DFT results

crystal & symmetry & system & measured & method & calculated band gap [eV] \\
\hline
zincblende ZnSe & - & +3% (001) biaxial strain & unstrained ZnSe (F-43m): band gap = 2.6 eV (0 K) & GW (G0W0 from PBE) & 2.10 \\
InMg₅ & P-62m & +2.4% (0001) biaxial strain & - & r²SCAN & 0.00 \\
Li₂AgSb & Fm-3m & - & - & PBE+D4 & 0.00 \\
PbAs₂O₆ & P-31m & - & - & GGA-PBE & 1.96 \\
SiIn & F-43m & - & - & GGA-PBEsol & 0.00 \\
Zn2STe & P-4m2 & -0.75% biaxial strain in the (110) plane & unstrained ZnS0.5Te0.5 (alloy): band gap = 2.36 eV & GLLB-SC & 1.70 \\
cubic perovskite HfPbO₃ & - & - & HfPbO3 (perovskite, Pbam): band gap = 3.4 eV (optical measurement) & GGA-PBEsol & 2.35 \\
nitratine (NaNO₃) & R-3c & [11-20] axis strained uniaxially by +0.5% & - & GGA-PBEsol & 3.00 \\